Computed values

## tetragonal Cs2TaNbO6 in P4/mmm, tetragonal
PBEsol results
arithmetic mean of the Voigt and Reuss shear moduli: 123.5 GPa
Hill-averaged Young's modulus: 303.7 GPa
C11: 369.7 GPa
C12: 96.05 GPa
C13: 95.92 GPa

## monoclinic HfO2 in P21/c
SevenNet-0 (machine-learned potential) results
arithmetic mean of the Voigt and Reuss shear moduli: 90.59 GPa
Hill-averaged Young's modulus: 230.5 GPa
experiment: shear modulus 109.2 GPa (powder, sonic resonance at room temperature), Young's modulus 240 GPa (monoclinic, 298 K)

## rhombohedral Sc2PtPdBi2 in R3m, rhombohedral
PBE results
remark: doubtful
arithmetic mean of the Voigt and Reuss shear moduli: 37.40 GPa
Hill-averaged Young's modulus: 98.83 GPa
C11: 144.5 GPa
C12: 66.79 GPa
C13: 64.70 GPa
C33: 147.8 GPa

## rhombohedral NiAg in R-3m, rhombohedral
EAM (force field) results
arithmetic mean of the Voigt and Reuss shear moduli: 37.02 GPa
Hill-averaged Young's modulus: 101.2 GPa
C11: 189.7 GPa
C12: 100.7 GPa
C13: 90.72 GPa
C33: 200.2 GPa